Computed values

With rev-vdW-DF2, we obtain for Hf3S4SeTe (space group P3m1) an atomic volume of 23.6 Å^3/atom.
Calculations on intermetallic MnPtCu2 (space group P4/mmm, tetragonal) (under 2.5 GPa pressure) with r2SCAN yield an atomic volume of 13.1 Å^3/atom.
In the lab, unstrained Mn2AlB2 (Cmmm) shows a volume of 9.35 Å³/atom (diffraction). Calculations on Mn2AlB2 MAB phase (+2.4% (100) biaxial strain) with HISS (remark: doubtful: the cells may be in different spin or electronic states, so their differences needn't come from the stated change) yield an atomic volume of 9.8 Å^3/atom.
Calculations on Cd1 Cu2 Ge1 S3 Se1 (space group P1, triclinic) with PBEsol yield an atomic volume of 20.2 Å^3/atom.
Calculations on As8 In1 Pb1 Si2 Zn4 (space group Amm2, orthorhombic) (uniaxial strain ε = -1% along [010]) with SevenNet-l3i5 (machine-learned potential) yield an atomic volume of 24.5 Å^3/atom.
In the lab, Si3N4 (P31c) shows a volume of 10.49 Å³/atom (diffraction). With GFN1-xTB (tight binding), we obtain for α-Si3N4 an atomic volume of 11.4 Å^3/atom.
In experiments on O6 Pb1 Sb2 (P-31m) at ambient pressure, the volume is 14.49 Å³/atom (diffraction). Calculations on O6 Pb1 Sb2 (space group P-31m, trigonal) (under 5 GPa pressure) with r2SCAN yield an atomic volume of 14.0 Å^3/atom.
Calculations on MgY2SiN4 (space group I-42m) with SevenNet-0 (machine-learned potential) yield an atomic volume of 14.9 Å^3/atom.
Calculations on intermetallic Mg2Fe3Al (space group R-3m, rhombohedral) with r2SCAN (remark: doubtful) yield an atomic volume of 15.1 Å^3/atom.
With PBEsol, we obtain for NbRu4Mo (space group C2/m) an atomic volume of 14.6 Å^3/atom.
In the lab, C8H14O4 (P1) at ambient pressure shows a volume of 8.53 Å³/atom (296 K, diffraction). With rVV10, we obtain for C8H14O4 (space group P1, triclinic) (under 0.5 GPa pressure) an atomic volume of 7.8 Å^3/atom.
Measurements on unstrained Ti2Cu3 (P4/nmm) find a volume of 13.67 Å³/atom (diffraction). Calculations on intermetallic Ti2Cu3 (space group P4/nmm, tetragonal) (+3.6% (001) biaxial strain) with r2SCAN+D3(BJ) yield an atomic volume of 13.8 Å^3/atom.
Calculations on ordered Mg0.25Cd0.75S0.25Se0.75 (space group P3m1, trigonal) (-4.5% (0001) biaxial strain) with SevenNet-0 (machine-learned potential) yield an atomic volume of 26.8 Å^3/atom.
Calculations on ordered Cd0.2Mg0.8S0.4Se0.6 (space group I-4m2, tetragonal) with PBEsol yield an atomic volume of 25.0 Å^3/atom.
Calculations on zinc tin chloride (ZnSnCl6) (space group R-3, rhombohedral) with r2SCAN yield an atomic volume of 23.1 Å^3/atom.
With PBEsol, we obtain for spinel ZnGa2O4 (space group Fd-3m) an atomic volume of 10.4 Å^3/atom.